compound & space group & case & method & cell volume per atom [Å3/atom] & experimental value \\
\hline
Zn$_2$SnSiN$_4$ & #82 & biaxially strained by -2% in the (001) plane & GGA-PBEsol & 11.5 & - \\
Li$_2$TiF$_6$ & #162 & - & r2SCAN+D3(BJ) & 9.9 & Li2TiF6 (P42/mnm): volume = 10.64 Å³/atom (diffraction) \\
InGaTe$_2$ & #31 & - & GGA-PBEsol & 28.0 & - \\
Ta$_2$V$_2$CN$_3$ & #6 & - & GGA-PBEsol & 9.7 & - \\